DFT results

DFT-HSE06 predicts that NaAlH₂ [Cmcm] has an energy of formation of -0.13 eV per atom.

DFT-r2SCAN predicts that MgScZn₂ [Fm3̄m] has a density of states within about 0.2 eV of the Fermi level of 0.333 states/eV per atom, a mean Fermi velocity of 7.674 10⁵ m/s, a Drude plasma energy (mean over directions) of 5.679 eV and a resistivity times mean free path, ρλ (mean over directions) of 12.52 10⁻¹⁶ Ω m².

DFT-r2SCAN gives Pd₂CuSn₂ [P3̄m1] a density of states within about 0.2 eV of the Fermi level of 0.273 states/eV per atom.

DFT-PBEsol predicts that Pb₄C₃Ge [I4̄2m] has a volume of 21.2 Å³ per atom.

Experiment gives Ga0.8In0.2As (alloy, F-43m) a band gap of 1.13 eV (film, 300 K, direct, epitaxial single crystal on (100) GaAs, n = 1e17 to 1e18 cm-3, electroreflectance). LC-ωPBE predicts that InGa4As5 [Imm2] has a calculated smallest direct gap of 5.251 eV.

DFT-HSE06 gives YSbO₂F₂ [P4̄m2] an onset of strong absorption (10 per μm) of 4.248 eV, a reflectance at 589 nm of 13.83 %, a refractive index at 589 nm of 2.184, an extinction coefficient at 589 nm of 0.000, a refractive index at 193 nm of 1.909 and an extinction coefficient at 193 nm of 0.526.

Experimentally, unstrained MgCO3 (magnesite, R-3c) has a thermal conductivity of 5.83 W/(m K) and a thermal conductivity of 5.83 W/(m K) (polycrystal, 298 K). PET-OMat-S (machine-learned potential) predicts that magnesite (MgCO3) [R-3c] (-1.5% biaxial strain in the (0001) plane) (remark: doubtful: differences from other cells or methods may come from unequal k-meshes, smearings or other settings) has a mean lattice thermal conductivity at 300 K of 16.93 W/(m K), a lattice thermal conductivity across the c axis at 300 K of 16.69 W/(m K), a lattice thermal conductivity along the c axis at 300 K of 17.43 W/(m K) and a mean lattice thermal conductivity at 300 K with a single isotope of each element of 17.27 W/(m K).

RPA@r2SCAN predicts that SrGaN [P4/nmm] has an energy of formation of -0.67 eV per atom.

MS-B86bl gives Fe₃Zn [Pm3̄m] a volume of 12.0 Å³ per atom.

In experiments on unstrained TiCo2 (Fd-3m), the volume is 12.55 Å³/atom (diffraction). DFT-PBEsol predicts that C15 TiCo₂ (biaxially strained by +1% in the (110) plane) has a volume of 11.9 Å³ per atom.

DFT (LDA) predicts that K₃SH [Pm3̄m] has a shear modulus (Hill average) of 16.86 GPa, a Young's modulus (Hill average) of 40.85 GPa, an elastic constant C11 of 57.90 GPa, an elastic constant C12 of 6.42 GPa and an elastic constant C44 of 12.62 GPa.

DFT (LDA) gives Ba₃OS₂ [P3̄m1] an elastic Debye temperature of 249.7 K.

DFT-PBEsol gives NaLi₂Sb [Fm3̄m] a lowest optical phonon at the zone centre (negative if imaginary) of 141.7 cm⁻¹.

DFT-HSE06 gives CoRuAu₂ [I4̄m2] a bulk modulus of 165 GPa.

DFT (LDA) predicts that cubic perovskite CsHgF₃ (biaxially strained by -3.6% in the (111) plane) has a mean electron mass of 0.32 electron masses.

DFT-PBEsol predicts that Zr₂As₂O [C2/m] has a bulk modulus of 83 GPa.

PET-OMat-S (machine-learned potential) predicts that MgCd2SSe2 [P3m1] has a lowest optical phonon at the zone centre (negative if imaginary) of 45.07 cm⁻¹.

DFT-PBEsol gives Sr₂LaAgF₈ [I4/mmm] an elastic constant C33 of 125.0 GPa, an elastic constant C44 of 25.57 GPa, a Poisson's ratio (Hill average) of 0.338, a longitudinal speed of sound in a polycrystal of 4.633 km/s, a transverse speed of sound in a polycrystal of 2.294 km/s and an elastic Debye temperature of 305.4 K.

PBEsol+DMFT gives Fe₂Al₃ [I4/mmm] a largest lasting moment of a d shell in the paramagnet of 0.295 μB, a largest instantaneous moment of a d shell of 1.624 μB and a mass enhancement of the quasiparticles of 1.435.

DFT-PBEsol predicts that Cu₄TiTe₄ [I4̄2m] has a calculated band gap of 0.89 eV.

PET-OMat-S (machine-learned potential) gives BaZnAl₃ [I4mm] an energy of formation of -0.26 eV per atom.

DFT (LDA) gives In₄Ga₂AlAsSb₆ [Cm] (remark: doubtful: it includes the strain energy of another functional's geometry) an energy of formation of -0.10 eV per atom.

DFT-HSE06 predicts that Cd₂SrWO₆ [C2/m] has a lowest optical phonon at the zone centre (negative if imaginary) of 30.63 cm⁻¹.

DFT-r2SCAN gives VPtAl [F4̄3m] (remark: doubtful: the gap is so narrow that the bands may be inverted) a hole mass (harmonic mean over directions) of 0.350 m_e.